Calculated properties

Experiment gives unstrained YSi2 (P6/mmm) a volume of 17.71 Å³/atom (diffraction). At the LDA level, ThSi2-type YSi₂ (No. 141) ((110) plane strained biaxially by +1%) shows an atomic volume of 18.6 Å3/atom.

At the rev-vdW-DF2 level, ordered GaTe₀.₃₇₅Se₀.₆₂₅ (No. 156) ((0001)-plane biaxial strain: +4.5%, cell clamped out of plane) shows a total energy per atom referenced to zero strain of 29.35 meV atom⁻¹ and a half-trace of the in-plane stress tensor (compression negative) of 3.605 GPa.